Relaxed structures from a DFT study of interstitial Au in CdS (F-43m)

They can include metastable forms and reference structures, such as a clean host or a free molecule. Learned potentials proposed many of the starting structures, and made any amorphous part.

A periodic cell (AuCd27S27, charge +3), relaxed in DD-RSH-CAM:
55
Lattice="-8.8163 0 8.8163 0 8.8163 8.8163 -8.8163 8.8163 0" pbc="T T T"
Cd -2.866 0.347 2.865
Cd -5.902 3.023 2.919
Cd -2.912 5.78 2.914
Cd -5.94 8.495 2.881
S -4.408 4.396 4.41
S -7.449 7.169 4.438
S -10.17 10.453 4.434
Cd -8.816 8.813 5.79
Cd -2.916 3.023 5.901
Cd -5.905 5.78 5.905
Cd -11.733 6.437 5.897
Cd -2.872 8.491 5.945
Cd -5.908 11.22 5.911
Cd -5.953 0.345 5.952
S -7.387 4.338 7.388
S -10.198 7.457 7.44
S -7.429 10.155 7.436
S -10.244 13.262 7.388
S -4.432 7.164 7.451
S -13.2 10.452 7.463
Cd -8.815 0.005 8.82
Cd -8.819 5.836 8.816
Cd -11.849 8.812 8.82
Cd -5.784 8.81 8.816
Cd -8.818 11.771 8.82
Cd -11.675 14.692 8.934
Cd -14.762 11.772 8.96
S -10.245 4.338 10.249
S -13.198 7.168 10.19
S -7.436 7.456 10.196
S -10.202 10.154 10.206
S -4.433 10.456 10.171
S -7.387 13.264 10.249
S -16.108 10.167 10.342
S -10.339 16.266 10.34
S -13.211 13.219 10.752
Cd -5.899 6.428 11.731
Cd -11.727 11.216 11.73
Cd -17.488 11.772 11.688
Cd -8.931 14.699 11.675
Cd -8.817 8.809 11.848
S -10.181 7.165 13.203
S -13.222 9.855 13.233
S -7.465 10.454 13.202
S -15.697 13.22 13.239
Au -13.222 13.225 13.229
S -10.749 13.225 13.216
S -13.227 16.605 13.223
Cd -8.965 11.773 14.763
Cd -17.514 14.694 14.776
S -13.236 13.226 15.704
S -10.338 10.167 16.116
S -16.109 16.266 16.114
Cd -11.69 11.777 17.486
Cd -14.773 14.697 17.522

A periodic cell (AuCd27S27, charge +2, net moment 1 μB), relaxed in DD-RSH-CAM with forces of up to 0.11 eV/Å left:
55
Lattice="-8.8163 0 8.8163 0 8.8163 8.8163 -8.8163 8.8163 0" pbc="T T T"
Cd -2.817 2.846 0.05
Cd -5.916 5.93 0.107
Cd -2.812 0.057 2.81
Cd -0.04 2.849 2.816
Cd -8.773 5.871 2.937
Cd -5.886 8.784 2.944
Cd -5.866 2.953 2.958
Cd -2.955 5.875 2.961
S -4.41 4.405 4.415
S -7.351 7.338 4.425
S -10.277 10.277 4.411
Cd -5.909 0.079 5.911
Cd -8.777 2.925 5.887
Cd -2.953 2.955 5.87
Cd -5.877 5.876 5.88
Cd -0.096 5.93 5.915
Cd -11.428 5.966 5.859
Cd -8.81 8.803 5.865
Cd -2.942 8.788 5.889
Cd -5.944 11.444 5.914
S -13.207 10.285 7.339
S -10.288 13.205 7.339
S -7.346 4.406 7.35
S -4.418 7.339 7.355
S -10.257 7.412 7.431
S -7.424 10.248 7.428
Cd -5.883 2.925 8.779
Cd -8.803 5.853 8.807
Cd -2.933 5.873 8.777
Cd -5.861 8.804 8.811
Cd -11.79 8.872 8.872
Cd -8.872 11.794 8.873
S -13.209 13.195 10.243
S -10.284 4.416 10.29
S -13.208 7.347 10.307
S -7.429 7.417 10.257
S -16.135 10.247 10.262
S -10.326 10.325 10.329
S -4.408 10.277 10.283
S -7.336 13.201 10.294
S -10.257 16.11 10.265
Cd -5.867 5.957 11.427
Cd -8.87 8.873 11.792
Cd -11.79 11.783 11.792
S -10.302 7.35 13.215
S -13.22 10.244 13.221
S -7.336 10.285 13.213
S -16.202 13.245 13.21
S -10.239 13.195 13.213
S -13.241 16.137 13.238
Au -14.231 14.152 14.256
S -10.256 10.248 16.142
S -16.136 16.133 16.143
S -13.209 13.235 16.217
Cd -17.61 17.605 17.612

A periodic cell (AuCd27S27, charge +1), relaxed in DD-RSH-CAM:
55
Lattice="-8.8163 0 8.8163 0 8.8163 8.8163 -8.8163 8.8163 0" pbc="T T T"
Cd -2.939 0.049 2.905
Cd -0.034 2.867 2.881
Cd -5.885 2.973 2.92
S -4.409 4.423 4.38
S -7.343 7.376 4.384
S -10.292 10.296 4.408
Cd -5.882 5.887 5.843
Cd -11.671 5.99 5.811
Cd -8.915 8.742 5.837
Cd -5.955 10.788 5.77
Cd -5.88 0.061 5.851
Cd -2.957 2.974 5.858
S -7.347 4.418 7.312
S -4.413 7.361 7.313
S -13.22 10.312 7.326
S -10.295 13.255 7.315
S -10.283 7.357 7.386
S -7.491 10.115 7.463
Cd -8.83 0.047 8.794
Cd -5.877 2.971 8.775
Cd -8.818 5.855 8.795
Cd -2.935 5.91 8.794
Cd -11.743 8.881 8.799
Cd -2.891 11.682 8.837
Cd -8.841 11.85 8.813
Cd -14.733 5.996 8.879
Cd -5.861 8.738 8.875
S -13.231 13.252 10.249
S -10.269 4.377 10.274
S -7.399 7.342 10.274
S -13.154 7.358 10.264
S -16.141 10.293 10.256
S -10.278 10.34 10.262
S -4.434 10.294 10.26
S -7.344 13.26 10.269
S -10.291 16.198 10.259
Cd -14.705 8.743 11.63
Cd -11.741 5.857 11.724
Cd -5.844 5.962 11.669
Cd -8.822 8.871 11.722
Cd -11.732 11.845 11.697
Cd -8.825 14.733 11.722
S -10.267 7.342 13.148
S -13.081 10.116 13.054
S -16.266 13.349 13.095
S -7.351 10.314 13.193
S -10.281 13.257 13.197
S -13.219 16.214 13.195
Cd -8.874 5.962 14.701
Cd -11.67 8.736 14.682
Cd -8.814 11.785 14.656
Au -14.64 13.428 14.733
S -10.287 10.291 16.111
S -16.169 16.216 16.145
S -13.016 13.449 16.35

A periodic cell (AuCd27S27, charge -1), relaxed in DD-RSH-CAM:
55
Lattice="-8.8163 0 8.8163 0 8.8163 8.8163 -8.8163 8.8163 0" pbc="T T T"
Cd -2.935 2.934 0.016
Cd -5.887 5.894 0.019
Cd -2.925 0.022 2.932
Cd -5.877 2.94 2.937
Cd -0.011 2.936 2.941
Cd -8.785 5.899 2.923
Cd -5.879 8.813 2.936
S -4.407 4.408 4.41
S -7.342 7.351 4.413
S -10.283 10.281 4.414
Cd -5.879 0.019 5.883
Cd -8.798 2.938 5.876
Cd -2.937 2.942 5.879
Cd -11.699 5.926 5.921
Cd -5.88 5.888 5.883
Cd -0.016 5.894 5.889
Cd -8.835 8.801 5.853
Cd -2.933 8.814 5.88
Cd -5.99 11.657 5.996
S -7.345 4.405 7.349
S -4.407 7.35 7.346
S -13.219 10.282 7.347
S -10.282 13.218 7.345
S -10.265 7.354 7.379
S -7.413 10.209 7.415
Cd -8.811 0.018 8.814
Cd -5.875 2.939 8.801
Cd -8.819 5.849 8.816
Cd -2.918 5.9 8.788
Cd -11.782 8.814 8.812
Cd -5.848 8.805 8.831
Cd -8.826 11.789 8.828
S -13.2 13.227 10.145
S -10.283 4.401 10.289
S -13.223 7.346 10.29
S -7.382 7.363 10.261
S -10.252 10.236 10.252
S -16.16 10.285 10.284
S -4.409 10.278 10.289
S -7.342 13.217 10.286
S -10.27 16.172 10.277
Cd -5.925 5.944 11.692
Cd -11.673 11.711 11.675
Cd -11.75 5.887 11.752
Cd -8.814 8.818 11.783
S -10.284 7.346 13.226
S -13.231 10.17 13.234
S -7.342 10.279 13.223
Au -13.268 13.174 13.249
S -10.142 13.226 13.203
S -13.217 16.289 13.223
S -16.288 13.21 13.253
S -10.279 10.284 16.164
S -16.166 16.17 16.171
S -13.248 13.208 16.298

A periodic cell (AuCd27S27, net moment 1 μB), relaxed in DD-RSH-CAM:
55
Lattice="-8.8163 0 8.8163 0 8.8163 8.8163 -8.8163 8.8163 0" pbc="T T T"
Cd -2.937 0.049 2.904
Cd -0.029 2.859 2.886
Cd -5.885 2.974 2.92
Cd -8.824 5.917 2.907
S -4.409 4.423 4.379
S -7.343 7.369 4.383
S -10.298 10.295 4.412
Cd -5.882 5.887 5.843
Cd -11.667 5.994 5.811
Cd -8.907 8.746 5.835
Cd -5.975 10.765 5.751
Cd -5.88 0.063 5.851
Cd -2.957 2.975 5.858
S -7.348 4.417 7.312
S -4.413 7.356 7.314
S -13.22 10.311 7.326
S -10.294 13.256 7.314
S -10.281 7.361 7.387
S -7.503 10.12 7.479
Cd -8.831 0.047 8.796
Cd -5.877 2.972 8.775
Cd -8.819 5.854 8.796
Cd -2.936 5.91 8.794
Cd -11.742 8.883 8.8
Cd -2.889 11.677 8.84
Cd -8.845 11.85 8.818
Cd -14.733 6.001 8.884
Cd -5.861 8.739 8.871
S -13.232 13.254 10.25
S -10.266 4.374 10.276
S -7.401 7.344 10.272
S -13.153 7.362 10.267
S -16.137 10.292 10.25
S -10.278 10.338 10.262
S -4.436 10.294 10.263
S -7.342 13.262 10.268
S -10.291 16.197 10.259
Cd -14.707 8.746 11.638
Cd -11.74 5.856 11.724
Cd -5.846 5.964 11.666
Cd -8.823 8.872 11.72
Cd -11.727 11.845 11.693
S -13.065 10.12 13.042
S -10.268 7.344 13.145
S -16.266 13.355 13.095
S -7.351 10.314 13.193
S -10.282 13.258 13.199
S -13.221 16.214 13.195
Cd -8.878 5.964 14.699
Cd -11.674 8.736 14.682
Cd -8.814 11.786 14.656
Au -14.638 13.42 14.736
S -10.284 10.291 16.108
S -16.168 16.216 16.143
S -13.01 13.456 16.356

A periodic cell (AuCd27S27, net moment 1 μB), relaxed in DD-RSH-CAM:
55
Lattice="-8.8163 0 8.8163 0 8.8163 8.8163 -8.8163 8.8163 0" pbc="T T T"
Cd -2.851 2.857 0.03
Cd -5.868 5.867 0.042
Cd -2.85 0.033 2.854
Cd -5.862 2.936 2.94
Cd -0.03 2.856 2.854
Cd -8.795 5.879 2.935
Cd -2.937 5.87 2.941
Cd -5.88 8.797 2.937
S -4.406 4.402 4.411
S -7.348 7.343 4.42
S -10.277 10.276 4.404
Cd -5.864 0.035 5.869
Cd -8.794 2.938 5.878
Cd -2.937 2.936 5.865
Cd -5.874 5.878 5.876
Cd -0.039 5.868 5.871
Cd -11.554 5.952 5.93
Cd -8.822 8.817 5.862
Cd -2.935 8.801 5.88
Cd -5.952 11.534 5.942
S -13.217 10.293 7.349
S -10.299 13.209 7.348
S -7.346 4.412 7.352
S -4.414 7.343 7.35
S -10.248 7.415 7.426
S -7.426 10.235 7.429
Cd -5.875 2.939 8.801
Cd -8.815 5.864 8.818
Cd -2.932 5.881 8.798
Cd -5.857 8.819 8.822
Cd -11.781 8.866 8.864
Cd -8.865 11.785 8.865
S -10.242 16.138 10.248
S -10.279 4.4 10.282
S -13.215 7.34 10.3
S -7.42 7.417 10.251
S -16.142 10.243 10.25
S -10.339 10.334 10.342
S -4.399 10.277 10.281
S -13.231 13.232 10.256
S -7.344 13.208 10.302
Cd -5.931 5.951 11.562
Cd -8.862 8.867 11.781
Cd -11.814 11.819 11.815
S -10.295 7.343 13.22
S -13.233 10.247 13.234
S -7.343 10.291 13.221
S -16.279 13.167 13.186
S -10.25 13.229 13.235
S -13.172 16.27 13.179
Au -14.154 14.132 14.162
S -10.244 10.243 16.146
S -16.117 16.111 16.123
S -13.184 13.166 16.282
Cd -17.579 17.585 17.583
